V₆B₃C in C2/m by r2SCAN meta-GGA -> density 5.662 g/cm³, mean distance to the nearest neighbour 2.037 Å, lattice constant a 9.409 Å, lattice constant b 2.955 Å, lattice constant c 7.387 Å, β of the conventional cell 90.24 °
Nb5CrMn4 in P4/mmm, (110) surface, 8.6 Å film by HSE06 hybrid DFT (remark: doubtful) -> work function 4.38 eV
Ru₂Co in P3̄m1, (0001) slab, 18.9 Å slab by MS-B86bl (remark: doubtful: the run may have ended in a false, metastable or unconverged electronic or spin state) -> net magnetic moment 0.43 μB per atom
NbW₄S₁₀ in Cm by r2SCAN+D3(BJ) -> mean spacing of the layers 6.076 Å
CrFeSi in F4̄3m, (110) slab, 9.4 Å slab by r2SCAN meta-GGA -> mean distance to the nearest neighbour 2.243 Å, distance between the film's outermost nuclei 7.487 Å, shortest distance between two atoms 2.191 Å
Ti₆AuGa₅ in Immm, (001) slab, 11.8 Å slab by DFT-LDA -> work function 4.06 eV
Sr2Li2CuAgO4 in C2 by r2SCAN meta-GGA -> hole mass (harmonic mean over directions) 1.266 m_e, energy of mixing from SrLiCuO2 and SrLiAgO2 in the P-4m2 structure -15.21 meV/atom
ordered Sc₀.₆₂₅Al₀.₃₇₅N in P4mm, neutral vacancy on the Al sublattice (site 2 of 2), pure-element reservoirs, 32-atom supercell by HSE06 hybrid DFT (remark: doubtful: it includes the strain energy of another functional's geometry) -> formation energy 8.71 eV
Ti2Co6B in Fm-3m, (111) surface, 16.7 Å film by r2SCAN meta-GGA (remark: doubtful) -> work function 5.25 eV
Li6AsSb in P-6m2 by SevenNet-0 (machine-learned potential) (remark: without LO-TO splitting) -> highest zone-center phonon frequency 427 cm⁻¹
PbHfO₃ in R3̄, (101̄1) slab, 13.9 Å slab by HISS -> computed smallest direct gap 3.877 eV [experimental value: bulk PbHfO3 (perovskite, Pbam): band gap 3.4 eV (optical measurement)]
CsMg₂Zn₂As₃ in Pmmm, neutral He interstitial defect, supercell of 32 atoms by r2SCAN meta-GGA -> largest shift of a host atom 0.091 Å